Simulation summary

1. MoTc2N2 [R3m]: DFT-r2SCAN volume 10.8 Å³/atom
2. LaThAl2 [Pmmn]: DFT-PBEsol volume 26.9 Å³/atom
3. HfVAs [Pnma]: DFT-r2SCAN formation energy -0.88 eV/atom
4. Sb2O3 [P21], no spin: r2SCAN+rVV10 volume 16.9 Å³/atom; vs expt.: Sb2O3 (Fd-3m): volume 17.34 Å³/atom (diffraction)
5. NaSiBO4 [P63], no spin: DFT-r2SCAN computed band gap 6.25 eV
6. ScFe4P2 [P42/mnm]: DFT-r2SCAN bulk modulus 130 GPa
7. Rh2GeTe2 [P63/mmc]: r2SCAN+rVV10 formation energy -0.40 eV/atom
8. CaRhF7 [P21]: DFT-r2SCAN formation energy -2.44 eV/atom
9. CsLaCdTe3 [Cmcm]: DFT-PBE net magnetic moment 0.00 μB/atom
10. TlAlSi2O6 [I4/mcm]: r2SCAN+rVV10 net magnetic moment 0.00 μB/atom
11. Cs2RbGdCl6 [P21/c]: r2SCAN+rVV10 (remark: the magnetic order is undecided) largest atomic moment 6.94 μB, magnetisation 0.23 T, lead of parallel spins over the best other order 0.0 meV per magnetic atom
12. MnSc2O4 [Fd-3m], double counting: following, kelvin: 600: PBEsol+DMFT at 600 K, paramagnetic gap of the paramagnet by DMFT 3.9 eV, paramagnet's largest lasting local moment along one axis by DMFT 4.8 μB, largest instantaneous local moment along one axis by DMFT 4.85 μB
13. Y3Co2 [Pnnm]: DFT-r2SCAN volume 23.2 Å³/atom; vs expt.: volume 22.86 Å³/atom (diffraction)
14. (H3O)Cl5 [Cm]: PBE+D3 volume 20.3 Å³/atom
15. SrGe(BO3)2 [P21/c]: GW (G₀W₀@r2SCAN) computed band gap 7.61 eV
16. KMnGe [P4/nmm]: DFT-r2SCAN computed band gap 0.00 eV
17. Ca2PbF6 [P-6]: DFT-HSE06 net magnetic moment 0.00 μB/atom
18. Cs2KP [P63/mmc]: r2SCAN+rVV10 lowest optical vibration at Γ 38 cm⁻¹, highest vibration at Γ, with the longitudinal shift 194 cm⁻¹
19. Tl3Cu2O4Br [P4/mmm]: r2SCAN+rVV10 density 8.90 g/cm³, energy above competing phases 75 meV/atom, cohesive energy 3.57 eV/atom
20. rutile FeF2: PBEsol+U+V (U and V by linear response) largest moment of an atom by PBEsol+U+V 3.41 μB
21. GeSe2 [Fdd2]: DD-r2SCANH with spin-orbit coupling computed band gap 2.94 eV; vs expt.: GeSe2 (amorphous): optical gap 2.2 eV (optical absorption)
22. BaRh6B4 [P6/mmm], no spin: DFT-r2SCAN density 8.38 g/cm³, cohesive energy 5.83 eV/atom, states at Fermi level 0.26 per eV per atom
23. UB12 [Fm-3m]: DFT-r2SCAN volume 7.9 Å³/atom; vs expt.: volume 8.01 Å³/atom (diffraction)
24. LiPbGaF6 [P-31c]: DFT-PBE volume 14.2 Å³/atom